Simulation summary

Boltzmann equation in r2SCAN+rVV10 predicts that ZrSnTe4 (Cmc21) has a ratio of coherence conductivity κc to total lattice thermal conductivity κL at 300 K (BTE with the r2SCAN functional) of 2.00 %, a κL,max/κL,min at 300 K (r2SCAN, BTE) of 7.21, a lattice thermal conductivity along the least conductive direction at 300 K (BTE, r2SCAN) of 0.83 W/m-K, a r2SCAN BTE mode-averaged phonon linewidth normalized by frequency at 300 K of 1.70 %, an isotropic average of the lattice thermal conductivity tensor at 300 K (Boltzmann transport, r2SCAN meta-GGA) of 2.92 W/m-K and an average lattice thermal conductivity at 300 K for a grain size of 20 nm (r2SCAN+rVV10) of 1.01 W/m-K. Boltzmann equation in r2SCAN+rVV10 gives CdIn2GeAs4 (I-42m) a ratio of coherence conductivity κc to total lattice thermal conductivity κL at 300 K (BTE with the r2SCAN functional) of 0.88 %, a κL,max/κL,min at 300 K (r2SCAN, BTE) of 1.09, a lattice thermal conductivity along the least conductive direction at 300 K (BTE, r2SCAN) of 9.22 W/m-K, a r2SCAN BTE mode-averaged phonon linewidth normalized by frequency at 300 K of 1.14 %, an isotropic average of the lattice thermal conductivity tensor at 300 K (Boltzmann transport, r2SCAN meta-GGA) of 9.74 W/m-K and an average lattice thermal conductivity at 300 K for a grain size of 20 nm (r2SCAN+rVV10) of 1.85 W/m-K. Boltzmann equation in r2SCAN predicts that ScS2 (C2/m) has a ratio of coherence conductivity κc to total lattice thermal conductivity κL at 300 K (BTE with the r2SCAN functional) of 2.19 %, a maximum-to-minimum directional phonon thermal conductivity ratio at 300 K from the r²SCAN functional of 2.64, a κ_lat along the lowest-conductivity axis (T = 300 K, r²SCAN) of 3.80 W/m-K, a mean phonon Γ/ω (r2SCAN, 300 K) of 1.6 % and an isotropic average of the lattice thermal conductivity tensor at 300 K (Boltzmann transport, r2SCAN meta-GGA) of 7.77 W/m-K. Boltzmann equation in r2SCAN+rVV10 predicts that Mg4TeSe3 (R3m) has a ratio of coherence conductivity κc to total lattice thermal conductivity κL at 300 K (BTE with the r2SCAN functional) of 1.05 %, a κL,max/κL,min at 300 K (r2SCAN, BTE) of 1.58, a lattice thermal conductivity along the least conductive direction at 300 K (dispersion-corrected r2SCAN) of 8.30 W/m-K, a r2SCAN BTE mode-averaged phonon linewidth normalized by frequency at 300 K of 0.76 % and an isotropic average of the lattice thermal conductivity tensor at 300 K (Boltzmann transport, r2SCAN meta-GGA) of 11.49 W/m-K. Boltzmann equation in r2SCAN predicts that ScPtBi (F-43m) has a ratio of coherence conductivity κc to total lattice thermal conductivity κL at 300 K (BTE with the r2SCAN functional) of 0.32 % and a r2SCAN BTE mode-averaged phonon linewidth normalized by frequency at 300 K of 0.54 %. Boltzmann equation in r2SCAN+rVV10 gives KNbSe2 (P63/mmc) a ratio of coherence conductivity κc to total lattice thermal conductivity κL at 300 K (BTE with the r2SCAN functional) of 1.69 %, a κL,max/κL,min at 300 K (r2SCAN, BTE) of 1.77, a lattice thermal conductivity along the least conductive direction at 300 K (BTE, r2SCAN) of 5.40 W/m-K, a r2SCAN BTE mode-averaged phonon linewidth normalized by frequency at 300 K of 0.76 % and an isotropic average of the lattice thermal conductivity tensor at 300 K (Boltzmann transport, r2SCAN meta-GGA) of 8.16 W/m-K. Boltzmann equation in r2SCAN predicts that ZnSnAsP (I212121) has a ratio of coherence conductivity κc to total lattice thermal conductivity κL at 300 K (BTE with the r2SCAN functional) of 0.39 %, a κL,max/κL,min at 300 K (r2SCAN, BTE) of 1.10, a lattice thermal conductivity along the least conductive direction at 300 K (BTE, r2SCAN) of 22.66 W/m-K, a r2SCAN BTE mode-averaged phonon linewidth normalized by frequency at 300 K of 0.86 % and an isotropic average of the lattice thermal conductivity tensor at 300 K (Boltzmann transport, r2SCAN meta-GGA) of 23.91 W/m-K. Experiment gives ZnSnAsP (alloy, I-42d) a thermal conductivity of 2.3 W/(m K) (300 K, flash thermal diffusivity). Boltzmann equation in r2SCAN predicts that La2TiO5 (Pnma) has a ratio of coherence conductivity κc to total lattice thermal conductivity κL at 300 K (BTE with the r2SCAN functional) of 20.32 %, a κL,max/κL,min at 300 K (r2SCAN, BTE) of 2.28, a lattice thermal conductivity along the least conductive direction at 300 K (BTE, r2SCAN) of 1.91 W/m-K, a mean phonon Γ/ω (r2SCAN, 300 K) of 4.5 % and an isotropic average of the lattice thermal conductivity tensor at 300 K (Boltzmann transport, r2SCAN meta-GGA) of 2.78 W/m-K.